Simulation summary

[PBEsol on HSE06 bands + spin-orbit coupling] ZnSiN2 (R-3m), +1% biaxial strain in the (11-20) plane: electron mobility at 300 K (mean over directions) = 125.0 cm²/(V s), electron mobility at 300 K (in the strained plane, on average) = 124.7 cm²/(V s), electron mobility at 300 K (normal to the strained plane) = 125.6 cm²/(V s)
[GGA-PBEsol] zinc-blende CdTe (F-43m), at 3 GPa: theoretical band gap = 0.83 eV [measured: CdTe (F-43m) at ambient pressure: band gap = 1.45 eV (298 K)]
[WC] L12 Ag3Au (Pm-3m), on the lattice of Ag3In (remark: doubtful): density of states within about 0.2 eV of the Fermi level = 0.320 states/eV per atom
[PET-MAD-S 1.6 (machine-learned potential)] As2SZr2 (P-3m1): formation energy = -1.08 eV per atom
[GGA-PBEsol] C2HfSi (P-4m2): elastic constant C44 = 17.70 GPa, Poisson's ratio (Hill average) = 0.401, longitudinal speed of sound in a polycrystal = 5.518 km/s, transverse speed of sound in a polycrystal = 2.244 km/s, elastic Debye temperature = 321.6 K
[vdW-DF-cx] diamond cubic Si: volume = 20.6 Å³ per atom [measured: volume = 20.02 Å³/atom (diffraction)]
[PW91] CNV2 (P3m1), on the lattice of Nb2CN: net magnetic moment = 0.47 μB per atom
[PET-OMAD-S (machine-learned potential)] BeHgS2 (P-4m2): bulk modulus = 74 GPa
[GGA-PBEsol] α-CaF2, +4.5% biaxial strain in the (001) plane: volume = 14.2 Å³ per atom [measured: unstrained CaF2 (Fm-3m): volume = 13.59 Å³/atom (298 K, diffraction)]
[GGA-PBEsol] Ti2CIn (P63/mmc): volume = 14.7 Å³ per atom
[GGA-PBEsol] Ge2LaSi2 (P-3m1), on the lattice of LaAl2Ge2: resistivity times mean free path, ρλ (along c) = 12.59 10⁻¹⁶ Ω m²
[PET-OMAD-S+D3(BJ) (machine-learned potential)] rock-salt CaS (Fm-3m), +1.5% biaxial strain in the (001) plane, other dimensions held: energy relative to the unstrained cell = 4.730 meV/atom, mean in-plane stress, positive in tension = 2.280 GPa
[vdW-DF-cx] AgPt (P4/mmm): volume = 16.0 Å³ per atom
[PET-MAD-S 1.6 (machine-learned potential)] BaScGeH (P-6m2): shear modulus (Hill average) = 31.35 GPa, Young's modulus (Hill average) = 77.38 GPa, Poisson's ratio (Hill average) = 0.234, longitudinal speed of sound in a polycrystal = 4.415 km/s, transverse speed of sound in a polycrystal = 2.601 km/s, elastic Debye temperature = 302.1 K
[PET-OMAD-S (machine-learned potential)] zinc-blende ZnSe (F-43m), at 3 GPa (remark: without LO-TO splitting): highest zone-center phonon frequency = 224 cm⁻¹ [measured: ZnSe (zinc blende, F-43m) at ambient pressure: highest zone-centre phonon = 205 cm⁻¹ (powder, 300 K, Raman scattering)]
[GGA-PBEsol] zinc-blende AsGa: lattice constant a = 5.690 Å, density = 5.216 g/cm³, mean distance to the nearest neighbour = 2.464 Å [measured: a = 5.65 Å (300 K), density = 5.316 g/cm³ (zincblende, 300 K)]